First-principles data

Task: estimate the r2SCAN result for CoSc3Si3 (C2/m, no. 12).
Answer: crystallographic density D_x 3.97 g/cm3, E_hull (compound itself excluded from the hull) -4 meV atom⁻¹, atomization energy per atom 5.24 eV per atom and total DOS at the Fermi energy 0.44 per eV per atom

Task: estimate the PBE result for Cs3Br2Cl (Immm, no. 71).
Answer: V/N 48 Å3/atom

Task: estimate the r²SCAN+rVV10 result for RbOH·3H2O (Cm).
Answer: crystallographic density D_x 2.40 g/cm3, E_hull (compound itself excluded from the hull) 30 meV atom⁻¹ and atomization energy per atom 3.56 eV per atom

Q: What does PBE give for Cu2Pb2F15 (P-1, no. 2)?
A: The V/N is 17 Å3/atom.

Q: What does vdW-DF-cx give for alpha-SnSe (Pnma)?
A: The V/N is 26 Å3/atom.
As measured, SnSe (Fm-3m) has a volume of 27.27 Å³/atom (diffraction).

Task: estimate the r²SCAN+rVV10 result for LiRuO3 (R3c).
Answer: crystallographic density D_x 5.44 g/cm3, E_hull (compound itself excluded from the hull) -14 meV atom⁻¹ and atomization energy per atom 4.88 eV per atom

Q: What does r²SCAN+rVV10 give for Eu2IF3 (P-3m1, no. 164)?
A: The formation energy from the elements is -3.6 eV per atom.

Task: estimate the r²SCAN+rVV10 result for Au3NaRb2As2 (R3m, no. 160).
Answer: V/N 27 Å3/atom

Q: What does r2SCAN give for ReWHf (Cmcm, no. 63)?
A: The crystallographic density D_x is 17.16 g/cm3, the E_hull (compound itself excluded from the hull) is -15 meV atom⁻¹, the atomization energy per atom is 7.61 eV per atom and the total DOS at the Fermi energy is 0.58 per eV per atom.

Q: What does PBE give for NbSeCl3 (P2/c, no. 13)?
A: The V/N is 31 Å3/atom.

Q: What does PBE give for AlCrO2(OH)2 (Pc)?
A: The V/N is 8 Å3/atom.

Q: What does r²SCAN+rVV10 give for NaB3O5 (C2221) (no spin)?
A: The formation energy from the elements is -2.6 eV per atom.
As measured, Na2B6O10 (phase not stated) has a formation enthalpy of -4580.6 kJ/mol.

Task: estimate the r2SCAN result for ZrGaS2 (P63/mmc, no. 194).
Answer: K_0 49 GPa

Q: What does PBE give for potassium sulfate (Cmcm, no. 63)?
A: The calculated energy band gap is 5.0 eV.

Task: estimate the r2SCAN result for CoCuRbF6 (Cc, no. 9).
Answer: V/N 15 Å3/atom

Q: What does DD-r²SCANH with spin-orbit coupling give for CuRbC2 (P42/mmc, no. 131)?
A: The minimum direct energy gap less the fundamental gap with the dielectric-dependent hybrid DD-r²SCANH is 0.00 eV.

Task: estimate the r2SCAN result for Pt7Rh2B (R3m, no. 160).
Answer: crystallographic density D_x 18.55 g/cm3, E_hull (compound itself excluded from the hull) 9 meV atom⁻¹, atomization energy per atom 5.78 eV per atom and total DOS at the Fermi energy 1.47 per eV per atom

Q: What does r²SCAN+rVV10 give for TiPO3F3 (P21/m) (no spin)?
A: The calculated E_g (direct) is 2.95 eV.

Q: What does r²SCANh give for Pt2CuAg5O8 (C2/m, no. 12)?
A: The formation energy from the elements is -0.4 eV per atom.

Q: What does HSE06 give for WTeO6 (R-3)?
A: The calculated E_g (direct) is 3.85 eV.

Task: estimate the r2SCAN result for Rb2NaOsO6 (Cc).
Answer: crystallographic density D_x 5.17 g/cm3 and atomization energy per atom 4.20 eV per atom

Task: estimate the HSE06 result for BaNa2O2 (I-42d, no. 122).
Answer: calculated energy band gap 3.3 eV

Task: estimate the r2SCAN result for GdBiHfO2 (Cmcm).
Answer: crystallographic density D_x 10.64 g/cm3, E_hull (compound itself excluded from the hull) 113 meV atom⁻¹, atomization energy per atom 6.27 eV per atom and total DOS at the Fermi energy 0.25 per eV per atom

Q: What does r2SCAN give for Ru2USi2 (I4/mmm, no. 139)?
A: The V/N is 17 Å3/atom.
Experimentally, it has a volume of 16.32 Å³/atom (diffraction).